rhombohedral perovskite cesium germanium iodide
functional: G0W0@r2SCAN
lowest direct r2SCAN+G0W0 bandgap: 1.43 eV
minimum direct gap minus fundamental gap from G0W0 on top of r2SCAN: 0.00 eV
expt.: band gap = 1.51 eV (20 K, band-edge photoluminescence peak)

CsNaSe in P4/nmm, #129, element: Cs
functional: PET-MAD, harmonic (on a structure that the potential relaxed and DFT didn't)
lowest Γ-point optical phonon frequency from a machine-learned potential (negative if imaginary): 50 1/cm
highest zone-centre mode wavenumber from an ML force field neglecting LO/TO splitting: 193 1/cm
lowest vibrational wavenumber among modes that double the unit cell (machine-learned force field, negative when imaginary): 24 1/cm
largest imaginary phonon frequency from a machine-learning potential (given as negative, 0 if none): 0 1/cm
highest phonon wavenumber calculated with a machine-learning force field: 213 1/cm
average vibrational frequency calculated with a machine-learned force field: 103 1/cm

K₃Sr₂As₃ in I4̄2m, #121
functional: r2SCAN+rVV10
density: 3.38 g/cm^3
energy relative to competing phases: 70 meV/atom
cohesive energy (E_coh): 2.82 eV per atom

tungsten aluminum boride MAB phase
functional: r²SCAN
ΔEf: -0.3 eV per atom